Calculated properties

compound & space group & system & theory & remark & result & expt. \\
\hline
strontium bismuth niobium oxide (Sr$_{2}$BiNbO$_{6}$) & Pmm2, orthorhombic & - & rVV10 & - & E$_{f}$ -2.56 eV/atom & - \\
CsRbCl2 & P4/mmm & - & DFT-PBE & - & ε$_{s}$ 9.9 & - \\
GeSi13 & R3m & +2% biaxial strain in the (0001) plane, other dimensions held & DFT-PBE & - & calculated lowest direct bandgap 0.955 eV & - \\
Zn$_{2}$Mg$_{2}$Si$_{4}$P$_{3}$N$_{5}$ & P1, triclinic & uniaxial [100] strain of -2% & DFT-HSE06 & - & calculated E$_{gap}$ 2.44 eV & - \\
intermetallic Au$_{4}$In$_{3}$Sn & Pmm2, orthorhombic & (010) biaxial strain, ε = +3% & DFT-PBEsol & - & calculated E$_{gap}$ 0.00 eV & - \\
PbSO$_{4}$ & - & nanosheet & HSE06@PBE & - & calculated lowest direct bandgap 5.341 eV & - \\
ScGa3Al4N8 & Pm & - & PET-MAD-S 1.6 (machine-learned potential) & - & minimum optical phonon frequency ω$_{min}$ at the Γ point (imaginary modes negative) 118.5 cm-1 & - \\
Ge7Sn & P3m1 & - & SevenNet-0 (machine-learned potential) & - & minimum optical phonon frequency ω$_{min}$ at the Γ point (imaginary modes negative) 26.36 cm-1 & - \\
zinc iron tantalum oxide (Zn$_{2}$Fe$_{2}$Ta$_{2}$O$_{9}$) & C2, monoclinic & - & DFT-r2SCAN & - & net magnetization 0.53 μB per atom & - \\
MgSiN$_{2}$ & R$\bar{3}$m, rhombohedral & - & DFT-PBEsol & - & ε$_{s}$ 15.3 & MgSiN2 (Pna21): static permittivity 9.5 (powder) \\
intermetallic TaMnNiAl & F$\bar{4}$3m, cubic & with the lattice vectors of TaMnIrAl & RPBE & - & net magnetization 0.00 μB per atom & - \\
Ge$_{3}$SiO$_{8}$ & R$\bar{3}$, rhombohedral & +1.6% strain along the [1$\bar{1}$00] axis, no transverse cell relaxation & DFT-PBEsol & - & CBM effective mass 0.19 m₀ & - \\
3C-SiC & F-43m & - & DFT (LDA) & without LO-TO splitting & highest-frequency Γ mode without LO–TO splitting 798 cm-1 & highest zone-centre phonon 797.5 cm⁻¹ (3C (zinc blende), 292 K, FTIR reflectance) \\
VTi$_{2}$S$_{2}$Se$_{4}$ & P3m1, trigonal & uniaxial [1$\bar{1}$00] strain of +1.5% & PBE+D3(BJ) & - & density of states within about 0.2 eV of the Fermi energy 0.357 states/eV per atom; spin polarisation near the Fermi level 25.26 %; largest single-site spin moment (m$_{max}$) 1.046 Bohr magnetons; strain energy per atom 1.335 meV atom⁻¹; uniaxial normal stress (compression negative) 1.595 GPa & - \\
TiNF & F$\bar{4}$3m, cubic & - & DFT-HSE06 & - & calculated lowest direct bandgap 3.818 eV & - \\
ReWS$_{2}$Se$_{2}$ & P$\bar{6}$m2, hexagonal & under an applied pressure of 6 GPa & r2SCAN+rVV10 & - & net magnetization 0.13 μB per atom & - \\